DFT results

| crystal | symmetry | measured | theory | volume [Å³/atom] |
|---|---|---|---|---|
| cubic cadmium(II) sulfide | No. 216 | volume 24.81 Å³/atom (diffraction) | RPBE | 27 |